First-principles data

According to PBEsol+DMFT, monoclinic TiNa2In3O6 (No. 12) has a max. long-lived d moment (PM state) of 0.948 Bohr magnetons, a maximum instantaneous local moment of a d shell of 1.620 Bohr magnetons and a quasi-particle mass in units of the bare band mass of 2.658.
At the DFT (r2SCAN) level, cubic CoMn (No. 221) (+3% uniaxial strain along [001]) shows a mean atomic volume of 11.7 Å³ per atom.
According to DFT (r2SCAN), brannerite-type zinc metavanadate (No. 12) (-1.5% biaxial strain in the (010) plane) has a calculated direct band gap of 2.447 eV. Experimentally, unstrained ZnV2O6 (C2/m) has a smallest direct gap of 2.6 eV (powder, diffuse reflectance).
At the vdW-DF3-opt2 level, monoclinic Hg2Sr3P4 (No. 12) shows a mean atomic volume of 24.4 Å³ per atom.